First-principles data

* In2TeSe, two-dimensional structure: r²SCAN+D4 (remark: doubtful) IP 5.84 eV
* (010)-oriented Si2GeC surface in Cm, 8.6 Å film: optB88-vdW workfunction 4.57 eV
* B32 AlLi, indium incorporated on the lithium sublattice (In(Li)), 1 in 16: PET-MAD-S 1.6 (machine-learned potential) energy of substitution 1.35 eV
* CdMgS2 in P3m1: PW91 calculated smallest direct gap 1.877 eV
* RbBSe3 in P21/c: revPBE+D3(BJ) (remark: doubtful: it includes the strain energy of another functional's geometry) ΔHf -0.53 eV atom⁻¹
* AlGaN2 in Cm: PET-OMAD-S (machine-learned potential) mean atomic volume 10.9 A^3/atom
* Ti2Se2STe in P3m1: rev-vdW-DF2 (remark: doubtful: it includes the strain energy of another functional's geometry) excess enthalpy over a mechanical mixture of P3m1 Ti2Se3Te and P3m1 Ti2S3Te 4.850 meV/atom
* CdI2-type HfSe2, lutetium incorporated on the hafnium sublattice (Lu(Hf)), 1 in 9: DFT-LDA calculated largest Eg near the Fermi energy 0.203 eV, calculated HOMO-LUMO gap 0.000 eV; vs experiment: undoped HfSe2 (P-3m1): band gap = 1.0 eV (295 K, scanning tunnelling spectroscopy)